Within r2SCAN, ScSi2 in I41/amd is found to have a magnetization M of 0.0 μB/atom.
ordered SnSe₀.₇₅S₀.₂₅ in Pmn2₁ was studied in HSE06, where its theoretical E_g^dir equals 1.17 eV, its theoretical E_g (with SOC) equals 0.97 eV, its calculated density equals 5.38 g/cm^3 and its formation energy with respect to competing phases equals 45 meV atom⁻¹. In the lab, SnSe0.75S0.25 (alloy, Pnma) shows a band gap of 0.94 eV (300 K) and a band gap of 0.99 eV (77 K).
Within r2SCAN, v_N[0] in Li2 Mn4 N3 in P2₁/c is found to have a total magnetic moment change ΔM upon vacancy formation of 0.66 Bohr magnetons.
Ag1 Pb15 Te24 in P1 was studied in r²SCAN+rVV10, where its calculated density equals 7.79 g/cm^3, its formation energy with respect to competing phases equals 82 meV atom⁻¹, its E_coh per atom equals 3.03 eV atom⁻¹ and its total DOS at the Fermi energy equals 0.26 per eV per atom.